Calculated properties

[PET-OMAD-S (machine-learned potential)] GeSi5C6 (#21) (remark: without LO-TO splitting): highest phonon wavenumber at q = 0 (without LO–TO splitting) = 860 cm^-1
[PBEsol] CdLaAg2 (#166): formation energy per atom = -0.26 eV/atom
[PBEsol] hafnium disilicide (HfSi2) (#180): mean density of states in a window of roughly ±0.2 eV centred on E_F = 0.353 states/eV per atom
[r2SCAN] TiNbMoCu (#216), +1% (001) biaxial strain, out-of-plane dimension fixed (remark: without LO-TO splitting): highest phonon wavenumber at q = 0 (without LO–TO splitting) = 230 cm^-1
[HSE06] Hf3MoGa2 (#10): mean density of states in a window of roughly ±0.4 eV centred on E_F = 0.234 states/eV per atom
[OFR2] MgGaAlO4 (#74), lattice parameters set to MgInAlO4 values: theoretical smallest valence-to-conduction band gap at the same k-point = 3.170 eV
[r2SCAN] Rb2YGaBr6 (#148) (remark: without LO-TO splitting): highest phonon wavenumber at q = 0 (without LO–TO splitting) = 182 cm^-1
[r²SCAN+rVV10+SOC] InScSeTe2 (#166) (remark: doubtful: it includes the strain energy of another functional's geometry): formation energy per atom = -0.97 eV/atom
[HSE03] Sr3ZnN (#221): mean density of states in a window of roughly ±0.2 eV centred on E_F = 0.628 states/eV per atom
[PBEsol] BaNiBiO6 (#149): bulk modulus B = 87 GPa
[revTPSS] MgTlO6Br (#149), lattice parameters set to MgTlO6I values: mean density of states in a window of roughly ±0.2 eV centred on E_F = 0.515 states/eV per atom
[PBEsol] LaYO4 (#1), (010)-plane biaxial strain: +4.5%: average volume per atom = 14.6 Å^3/atom
[PBEsol] Rb2PdS2 (#71), -0.5% strain applied along the [100] axis (remark: without LO-TO splitting): highest phonon wavenumber at q = 0 (without LO–TO splitting) = 320 cm^-1
[r2SCAN] LaNiAl3 (#119), lattice parameters set to LaNiGa3 values: theoretical VBM–CBM gap = 0.00 eV
[PBEsol] Hf6NiGe2 (#189) (remark: without LO-TO splitting): highest phonon wavenumber at q = 0 (without LO–TO splitting) = 224 cm^-1
[PBEsol] dititanium nitride (Ti2N) (#166): formation energy per atom = -1.41 eV/atom; vs measured: Ti2N (P42/mnm): formation enthalpy = -1.373 eV/atom (handbook value quoted as experimental)